Simulation summary

Formula, Space group, System, Theory, Remark, Result, experiment
AlB2-type ScZn₂, -, -, DFT-LDA, -, formation energy -0.4 eV per atom, -
Ti3Rh, Pm-3n, -, OFR2, -, formation energy -0.4 eV per atom, -
trigonal ordered AgAl₀.₅Ga₀.₅O₂, "P3̄m1, #164", periodic 1/1 multilayer, DFT (PBEsol), -, mean electronic relative permittivity 6.092; mean lattice thermal conductivity at 300 K 27.48 W/(m K); lattice thermal conductivity across the c axis at 300 K 27.96 W/(m K); lattice thermal conductivity along the c axis at 300 K 26.51 W/(m K); mean lattice thermal conductivity at 300 K with a single isotope of each element 27.89 W/(m K); long-wavelength refractive index (mean over directions) 2.468, -
orthorhombic MgHN, "Ama2, #40", -, vdW-DF3-opt1, -, volume 10 Å³ per atom, "MgHN (P6/m): volume 11.87 Å³/atom (300 K, diffraction)"
tetragonal germanium oxide (GeO₂), "I4̄m2, #119", -, HSEsol, -, calculated band gap 5.7 eV, "GeO2 (rutile, P42/mnm): band gap 4.68 eV"
monoclinic MgTaVO₂F₈, "Cm, #8", -, r2SCAN+D3(BJ), -, density 3.833 g/cm³; mean distance to the nearest neighbour 1.816 Å; lattice constant a 8.735 Å; lattice constant b 6.534 Å; β of the conventional cell 117.7 °; mean distance from the Ta site to its first shell of neighbours 1.710 Å, -
cubic MnRuNiAl intermetallic, "F4̄3m, #216", -, r2SCAN+SOC, -, magnetic moment 1.0 μB per atom, -
Ti2VMoN2, Imm2, -, MACE-MPA-0 (machine-learned potential), -, bulk modulus 200 GPa, -
BaSrCdCl6, Imm2, -, hybrid DFT (HSE06), without LO-TO splitting, highest zone-center phonon 219 cm⁻¹, -
tetragonal calcium silver zinc silicide (CaAgZnSi₂), "I4̄m2, #119", "biaxial ε∥ = -1.5%, (001) plane", hybrid DFT (HSE06), -, calculated band gap 0.0 eV, -
tetragonal beryllium thallium aluminum selenide (BeTlAlSe₄), "I4̄, #82", -, BEEF-vdW, -, volume 26 Å³ per atom, -
tetragonal Ba₂SrNP, "P4/mmm, #123", -, DFT (PBEsol), -, lowest optical phonon at the zone centre (negative if imaginary) -121.6 cm⁻¹, -
rhombohedral sodium lanthanum indium chloride (NaLaIn₂Cl₆), "R3, #146", -, DFT (PBEsol), -, bulk modulus 16 GPa, -
hexagonal HfSiC₂, "P6₃mc, #186", -, DFT (PBEsol), -, elastic constant C13 127.7 GPa; elastic constant C33 267.7 GPa; elastic constant C44 29.91 GPa; Poisson's ratio (Hill average) 0.354; longitudinal speed of sound in a polycrystal 5.809 km/s; transverse speed of sound in a polycrystal 2.764 km/s, -
orthorhombic ordered Cd₀.₇₅Zn₀.₂₅S₀.₅Te₀.₅, "Pmm2, #25", -, DFT (PBEsol), -, formation energy -0.5 eV per atom, -
monoclinic Ag₂MgSiS₃Se, "Cm, #8", -, MACE-MPA-0 (machine-learned potential), -, lowest optical phonon at the zone centre (negative if imaginary) 44.53 cm⁻¹, -
Ca4HgO5, I4/m, -, DFT (r2SCAN), -, calculated band gap 1.6 eV, -
trigonal SiBiSe₃, "P3̄1m, #162", -, rVV10, -, elastic constant C13 12.64 GPa; elastic constant C33 32.43 GPa; elastic constant C44 7.30 GPa; Poisson's ratio (Hill average) 0.304, -
SnGe3S4, Pm, "+2.4% biaxial strain in the (001) plane, other dimensions held", Hartree-Fock, -, calculated band gap 6.4 eV, "Ge0.75Sn0.25S (Pnma): band gap 1.4 eV (nanostructure, diffuse reflectance)"
monoclinic sodium indium gallium bromide (NaIn₂GaBr₄), "P2/m, #10", -, DFT (r2SCAN), -, mean electronic relative permittivity 5.097; long-wavelength refractive index (mean over directions) 2.258, -
Mg4HgTe5, R3m, -, MACE-MPA-0 (machine-learned potential), -, bulk modulus 33 GPa, -
tetragonal ordered Ga₀.₅Al₀.₅P, "P4̄m2, #115", "biaxial ε∥ = -2.4%, (110) plane", PET-OMat-S (machine-learned potential), -, volume 20 Å³ per atom, -
tetragonal strontium actinium aluminum oxide (SrAcAlO₄), "I4mm, #107", -, DFT (PBEsol), -, calculated smallest direct gap 3.301 eV, -
cubic ScRh₂In intermetallic, "Fm3̄m, #225", -, PBEsol+DMFT, -, largest lasting moment of a d shell in the paramagnet 0.045 μB; largest instantaneous moment of a d shell 1.163 μB; mass enhancement of the quasiparticles 1.052, -